Simulation summary

wurtzite GaAs (P63mc) by Tersoff (force field) (remark: without LO-TO splitting) → highest Γ-point phonon frequency 349 1/cm; vs experimental value: GaAs (P63mc): highest zone-centre phonon = 267 cm⁻¹ (nanostructure, Raman scattering at room temperature)
WSSe, nanosheet, ε_biax = -1.5% in plane by DFT-PBE (remark: without LO-TO splitting) → highest Γ-point phonon frequency 409 1/cm
ZrMoN2 (P-3m1, No. 164) by MACE-MPA-0 (machine-learned potential) (remark: without LO-TO splitting) → highest Γ-point phonon frequency 478 1/cm
Ba2SrTeO6 (R-3) by DFT-PBEsol (remark: without LO-TO splitting) → highest Γ-point phonon frequency 710 1/cm
ordered Ga0.75Al0.25As (P3m1, No. 156), uniaxial strain ε = -1.5% along [0001] by MACE-MPA-0+D3(BJ) (machine-learned potential) (remark: without LO-TO splitting) → highest Γ-point phonon frequency 352 1/cm
In2GaAl2P5 (R3m, No. 160) by DFT-PBEsol (remark: without LO-TO splitting) → highest Γ-point phonon frequency 450 1/cm
SiGe5 (I-4m2), at 4.5 GPa by GFN1-xTB (tight binding) (remark: without LO-TO splitting) → highest Γ-point phonon frequency 352 1/cm
wurtzite cadmium oxide by PET-OMat-S (machine-learned potential) (remark: without LO-TO splitting) → highest Γ-point phonon frequency 428 1/cm; vs experimental value: CdO (rocksalt, Fm-3m): highest zone-centre phonon = 262 cm⁻¹ (infrared measurements)
LaBiAl2O6 (P-3m1, No. 164) by MACE-MPA-0+D3(BJ) (machine-learned potential) (remark: without LO-TO splitting) → highest Γ-point phonon frequency 821 1/cm
CsSnI2Br perovskite (P4/mmm, No. 123), uniaxial strain ε = -0.75% along [100] by DFT-PBEsol (remark: without LO-TO splitting) → highest Γ-point phonon frequency 60 1/cm
WRe2 (Fmmm) by DFT-r2SCAN (remark: without LO-TO splitting) → highest Γ-point phonon frequency 194 1/cm
Zn2PBr (P3m1, No. 156) by DFT (LDA) (remark: without LO-TO splitting) → highest Γ-point phonon frequency 378 1/cm